GGA-PBEsol run on tetragonal Mn₄IrRhSi₂ (P4̄m2) finished: E_form = -0.42 eV/atom
r²SCAN run on Sr3SiH2 (Cmcm) finished: hole eff. mass (directional harmonic avg.) = 0.886 m0
SCAN run on Pt5AgP (P4/mmm) (remark: doubtful: it includes the strain energy of another functional's geometry) finished: E_form = -0.23 eV/atom
r2SCAN+rVV10 run on trigonal Hf₂SnS₆ (P3̄m1) finished: theoretical density = 5.476 g/cm3, average nearest-neighbor distance = 2.548 Å, unit-cell edge length a = 3.636 Å, lattice constant c = 17.70 Å, ⟨dNN⟩ (Hf site, 6-fold coordination) = 2.540 Å
r²SCAN run on Pb2TaO4 (I4/mmm) finished: V/N = 15.3 Å³/atom
HSE run on Ba2Sr2SnS5 (P1), P1 order with 50% unlike pairs finished: calculated VBM–CBM gap = 2.40 eV
r2SCAN+rVV10 run on monoclinic MnGeS₄ (C2/m) finished: unit-cell edge length a = 12.77 Å, length of lattice vector b = 3.384 Å, lattice constant c = 5.906 Å, theoretical density = 3.735 g/cm3, average nearest-neighbor distance = 2.356 Å, conventional unit cell angle β = 117.0 °
r2SCANh run on orthorhombic SrCa₂TeN₄ (Pmn2₁) finished: threshold energy for strong absorption (10 per micrometer) = 4.048 eV, reflectance at 589 nm = 14.16 %, real refractive index (589 nm) = 2.207, imaginary refractive index (589 nm) = 0.000, real refractive index (193 nm) = 2.348, imaginary refractive index (193 nm) = 1.198
r²SCAN run on tetragonal BaMg₂GaO₄F (I4/mcm) finished: calculated min. direct gap = 4.245 eV
TM run on monoclinic ordered InAs₀.₂₅Sb₀.₇₅ (Pc) finished: calculated VBM–CBM gap = 0.00 eV
HSE run on Ac2CrAlO6 (P4/mmm) (remark: not the ground state) finished: E_form = -3.22 eV/atom
PBEsol+SOC run on hexagonal Fe₆BSi₂ (P6̄2m) finished: net spin moment = 1.35 μB per atom
r²SCAN run on monoclinic PtAgO₂ (P2/m) finished: calculated VBM–CBM gap = 0.60 eV
HSE run on BaAl2TiO6 (R-3) (remark: doubtful) finished: hole eff. mass (directional harmonic avg.) = 1.912 m0
AM05 run on monoclinic RbTaP₂O₈ (C2/m) finished: me* = 1.07 m0
DFT-LDA run on cubic silicon (Ia3̄), +3.6% uniaxial strain parallel to [001] finished: V/N = 18.1 Å³/atom; vs observed: unstrained Si (Ia-3): volume 18.26 Å³/atom (diffraction)